DFT results

compound & space group & system & functional & result & measured \\
\hline
O3 Sc2 & R-3 & - & GGA-PBEsol & lowest optical phonon at the zone centre (negative if imaginary) 191.9 cm⁻¹; mean electronic relative permittivity 4.587; long-wavelength refractive index (mean over directions) 2.142; birefringence (extraordinary less ordinary index) -0.144 & O3 Sc2 (Ia-3): electronic permittivity 3.96 (square of refractive index), refractive index 1.88 (at 550 nm) \\
Ga1 In1 Se1 Te1 & P-6m2 & - & PBE+D3(BJ) & lowest optical phonon at the zone centre (negative if imaginary) 17.99 cm⁻¹ & - \\
Se5 V2 & Pbam & - & PET-OMat-S (machine-learned potential) & lowest optical phonon at the zone centre (negative if imaginary) 23.55 cm⁻¹ & - \\
Hf1 Si1 Te1 & - & sheet, in-plane εxx = εyy = +0.5% & optB88-vdW & lowest optical phonon at the zone centre (negative if imaginary) 40.49 cm⁻¹ & - \\
In2Ga3P5 & R3m & at 4 GPa & PET-OMAD-S (machine-learned potential) & lowest optical phonon at the zone centre (negative if imaginary) 37.71 cm⁻¹ & - \\
Ga2 Si1 Te1 & P3m1 & (0001) biaxial strain, ε = -1% & DFT-LDA & lowest optical phonon at the zone centre (negative if imaginary) 42.90 cm⁻¹ & - \\
Hg2 S1 Se1 & P-4m2 & (001) biaxial strain, ε = +1% & MACE-MPA-0 (machine-learned potential) & lowest optical phonon at the zone centre (negative if imaginary) 18.72 cm⁻¹ & - \\
SnGe & C2/m & +2.25% biaxial strain in the (001) plane, other dimensions held & PET-OMAD-S (machine-learned potential) & lowest optical phonon at the zone centre (negative if imaginary) 41.60 cm⁻¹ & - \\
Pb2ZrTiO6 & Amm2 & - & SevenNet-l3i5 (machine-learned potential) & lowest optical phonon at the zone centre (negative if imaginary) 21.43 cm⁻¹ & - \\
Co1 F4 Fe1 & Cmmm & - & SevenNet-0 (machine-learned potential) & lowest optical phonon at the zone centre (negative if imaginary) 60.97 cm⁻¹ & - \\
Hf1 O6 Pb1 Sr2 & P4/mmm & - & SevenNet-0 (machine-learned potential) & lowest optical phonon at the zone centre (negative if imaginary) -88.66 cm⁻¹ & - \\
Mo2 Si4 Ta1 Zr1 & Pmm2 & - & PET-OMat-S (machine-learned potential) & lowest optical phonon at the zone centre (negative if imaginary) -52.16 cm⁻¹ & - \\
WSiC2 & P63mc & -1% biaxial strain in the (0001) plane & MACE-MPA-0 (machine-learned potential) & lowest optical phonon at the zone centre (negative if imaginary) 65.37 cm⁻¹ & - \\
Ba1 C2 Mg1 O6 & R-3m & (10-10) biaxial strain, ε = +0.75% & GGA-PBE & lowest optical phonon at the zone centre (negative if imaginary) -88.69 cm⁻¹; mean electronic relative permittivity 2.766; long-wavelength refractive index (mean over directions) 1.663 & unstrained Ba1 C2 Mg1 O6 (R-3m): refractive index 1.694 (at 589 nm, in the basal plane, 298 K, immersion) \\
Ca1 O4 Sr1 Ti1 & I4mm & - & MACE-MPA-0 (machine-learned potential) & lowest optical phonon at the zone centre (negative if imaginary) -29.43 cm⁻¹ & - \\
Cd3 S2 Se2 Zn1 & Cmm2 & - & GGA-PBEsol & lowest optical phonon at the zone centre (negative if imaginary) 45.53 cm⁻¹ & - \\